[r2SCAN] Ni3Pt2In2Ga8 (R-3m): modulus of rigidity (G) = 28 GPa, elastic modulus (E) = 78 GPa
[r2SCAN] Hf9Ta7N24(1-31) slab (P-1): E_surf = 1.2 J/m^2
[r2SCAN+rVV10] Cs2Mo6Te3Se3 (P-6): bulk modulus B = 33 GPa
[HSE06] GaAl(BO3)2 (R-3): calculated minimum direct energy gap = 7.06 eV, calculated band gap in the presence of spin-orbit coupling = 7.06 eV, density = 4.33 g cm⁻³, decomposition energy ΔEd (compound minus competing phases) = 12 meV per atom
[r2SCAN+rVV10] CsZnI3 (Cmc21): ΔEf = -1.2 eV atom⁻¹
[r2SCAN] Co4Ni5Zn (Cmmm): ΔEf = 0.0 eV atom⁻¹
[r2SCAN] Sc6Hf2N7 (Fm-3m): density = 6.58 g cm⁻³, decomposition energy ΔEd (compound minus competing phases) = 29 meV per atom, cohesive energy per atom = 6.72 eV atom⁻¹, Fermi-level density of states = 0.25 per eV per atom
[r2SCAN] SrMgO2 (Pnma), (103) surface: E_surf = 1.2 J/m^2
[r2SCAN] YNi4Zn (P6222): modulus of rigidity (G) = 68 GPa, elastic modulus (E) = 178 GPa
[r2SCAN+rVV10] Cs4KAu3Cl2 (P4mm): ΔEf = -1.1 eV atom⁻¹
[r2SCAN] KGd(CO3)2(100) slab (C2/c) (remark: perhaps lowered by a distortion): E_surf = 0.3 J/m^2
[r2SCAN] PdTiRuO6 (Cmmm): calculated band gap Eg = 0.0 eV
[r2SCAN] Zr6C5O (C2/m): total magnetic moment per atom = 0.0 μB per atom
[HSE06] boron nitride (R3m): calculated minimum direct energy gap = 9.25 eV, density = 3.54 g cm⁻³, decomposition energy ΔEd (compound minus competing phases) = 50 meV per atom; vs observed: BN (hexagonal B12): density 2.25 g/cm³ (X-ray density); BN (hexagonal layered, P63/mmc): smallest direct gap 6.36 eV (film, 300 K, photocurrent excitation spectroscopy)
[r2SCAN+rVV10] CsGaSb2 (P42/mnm): total magnetic moment per atom = 0.0 μB per atom
[HSE06] Tl4Sn3O12 (P-1): calculated minimum direct energy gap = 1.28 eV